DFT results

With r2SCAN+D3(BJ), we obtain for SiGe<sub>2</sub>N<sub>4</sub> in No. 122 (remark: doubtful: it includes the strain energy of another functional's geometry) an E<sub>form</sub> of -0.53 eV per atom. Calculations on a sheet of 3R-MoS2 in R3m (2 layers) with PBE+D3(BJ) (remark: doubtful) yield a CBM depth below vacuum of 4.19 eV. When MoS2 (P63/mmc) is measured, the electron affinity is 4 eV. Calculations on a C-for-B substitution in cubic BSb (1 in every 27 substituted) with DFT (PBEsol) yield a unit-cell parameter a of 5.228 Å, an average distance from the dopant site to its 4 nearest neighbors of 2.263 Å and an atomic volume change ΔΩ/Ω<sub>0</sub> of -0.320 %. Calculations on a neutral Te vacancy (site 2 of 3) in Mo<sub>2</sub>SeTe<sub>3</sub> in No. 156 (24-atom supercell) with vdW-DF-cx (remark: doubtful) yield a total spin magnetic moment of the cell of 0.122 Bohr magnetons and a maximum local spin moment of 0.044 Bohr magnetons. Calculations on a sheet of PdPtSTe in R3m (1 layer) with rev-vdW-DF2 (remark: doubtful) yield a workfunction of 5.79 eV. With DFT (PBE), we obtain for the (11-20) Ga<sub>2</sub>NAs surface in No. 156 (slab thickness = 3.6 Å) a valence band maximum below the vacuum level of 5.26 eV. With PBE+D3(BJ), we obtain for an isolated sheet of Zr<sub>2</sub>N<sub>2</sub>ClBr in No. 160 (1-layer) a calculated minimum direct energy gap of 2.096 eV. Calculations on the (11-20) Na<sub>6</sub>SiTe surface in No. 187 (slab thickness = 10.6 Å) with DFT-LDA yield a CBM depth below vacuum of 2.69 eV. Calculations on Na2Li2Ba3SrH12 in P-4m2 with r2SCAN+D3(BJ) (remark: doubtful: it includes the strain energy of another functional's geometry) yield an E<sub>form</sub> of -0.56 eV per atom. Calculations on Ba<sub>2</sub>SnPbZr<sub>4</sub>O<sub>12</sub> in No. 38 with r2SCAN meta-GGA yield a density of 6.530 g/cm³, an average distance from each atom to its closest neighbor of 2.163 Å, a unit-cell parameter a of 8.325 Å, a length of lattice vector b of 8.363 Å, a cell length c of 8.456 Å and an average distance from Pb to its 4 nearest neighbors of 2.657 Å. Calculations on the (010) Cd<sub>5</sub>Se<sub>2</sub>Te<sub>3</sub> surface in No. 8 (slab thickness = 6.9 Å) with DFT-LDA yield a valence band maximum below the vacuum level of 5.60 eV. With DFT (PBE), we obtain for a Mn-for-Fe substitution (4-fold site) in Fe<sub>3</sub>O<sub>4</sub> in No. 141 (1 in every 12 substituted) (remark: not the ground state) a spin polarisation near the Fermi level of -27.78 % and a maximum local spin moment of 3.821 Bohr magnetons. Calculations on the (100) surface of AuCuAl4 in I422 (6.2 Å film) with DFT (PBEsol) yield an average distance from each atom to its closest neighbor of 2.482 Å, a film thickness (nucleus to nucleus) of 4.356 Å and a shortest interatomic distance of 2.451 Å. Calculations on Sn2Ge3SeTe4 in Cm with DFT (PBE) yield a V/N of 30.3 Å^3/atom. With DFT (PBE), we obtain for NaScPd<sub>2</sub> in No. 123 an E<sub>form</sub> of -0.57 eV per atom. Calculations on In3Ga2AlAs6 in P-4m2 with DFT (PBEsol) yield a unit-cell parameter a of 4.150 Å and a cell length c of 17.68 Å. With HSE06@PBE, we obtain for the (001) surface of AlN in Fm-3m (8.1 Å film) a calculated minimum direct energy gap of 4.431 eV. In experiments on AlN (F-43m), the smallest direct gap is 5.93 eV (film, spectroscopic ellipsometry). With rVV10, we obtain for an isolated sheet of SnO in No. 62 (3 monolayers) an average distance from each atom to its closest neighbor of 2.163 Å, a thickness d from the bottommost to the topmost atom of 14.56 Å and a mean interlayer spacing ⟨d⟩ of 5.935 Å. With r2SCAN meta-GGA, we obtain for the (11-20) surface of wurtzite InSb in P63mc (9.2 Å film) a surface energy of 0.38 J m⁻². Calculations on the (11-20) PdPtSbI surface in No. 156 (slab thickness = 4.2 Å) with DFT (PBEsol) (remark: doubtful: it includes the strain energy of another functional's geometry) yield a surface energy of 0.43 J m⁻². Calculations on Hg incorporated on the Ga sublattice (site 1 of 4) in AlInGa2N2As2 in Pmm2 (with 12.5% mercury) with PBE+D3 yield a DOS near E<sub>F</sub> (about ±0.4 eV) of 0.173 states/eV per atom. Calculations on the (11-20) AlBN<sub>2</sub> surface in No. 156 (slab thickness = 5.7 Å) with DFT (PBE) yield a CBM depth below vacuum of 2.71 eV. Calculations on the (11-20) InGaAsSb surface in No. 160 (slab thickness = 6.4 Å) with PET-OMAD-S (machine-learned potential) yield a surface energy of 0.41 J m⁻². Calculations on the (110) vacancy-ordered double perovskite Cs<sub>2</sub>PtBr<sub>6</sub> surface in No. 225 (slab thickness = 7.5 Å) with BLYP (remark: doubtful: it includes the strain energy of another functional's geometry) yield a surface energy of 0.04 J m⁻². Calculations on the (10-10) surface of 4H-SiC in P63mc (10.7 Å film, hydrogen-capped) with DFT (PBEsol) yield a CBM depth below vacuum of 2.53 eV. Calculations on the (11-20) α-GeTe surface (slab thickness = 6.2 Å) with HSE06@PBE yield a valence band maximum below the vacuum level of 4.90 eV. With PBE0@PBE, we obtain for a neutral Te vacancy (site 2 of 3) in Mo<sub>2</sub>STe<sub>3</sub> in No. 156 (24-atom supercell) a calculated max. energy gap near E<sub>F</sub> of 1.277 eV and a calculated HOMO-LUMO energy gap ΔE<sub>HL</sub> of 1.277 eV. With DFT (PBE), we obtain for Ga<sub>2</sub>Al<sub>3</sub>AsSb<sub>4</sub> in No. 44 a K<sub>0</sub> of 50 GPa. Calculations on MgCdS<sub>2</sub>O<sub>8</sub> in No. 38 with r2SCAN meta-GGA yield an average distance from Cd to its 6 nearest neighbors of 2.358 Å. Calculations on the (100) Mg<sub>4</sub>ZnO<sub>5</sub> surface in No. 12 (slab thickness = 8.6 Å) with DFT (PBEsol) yield a surface energy of 3.09 J m⁻². With r2SCAN meta-GGA, we obtain for Al<sub>4</sub>Ga<sub>2</sub>NP<sub>2</sub>As<sub>3</sub> in No. 8 a direction-averaged hole mass m<sub>h</sub> (harmonic mean) of 0.282 m₀ and an E<sub>mix</sub> (ref. Ga<sub>6</sub>NP<sub>2</sub>As<sub>3</sub> and Al<sub>6</sub>NP<sub>2</sub>As<sub>3</sub>, both Cm) of 8.266 meV per atom. With r2SCAN+rVV10, we obtain for neutral antisite P on the In sublattice (site 3 of 4) in In<sub>4</sub>Ga<sub>3</sub>P<sub>6</sub>As in No. 8 (supercell size: 28 atoms, reference: pure elements) a formation energy E<sub>f</sub> of 2.59 eV.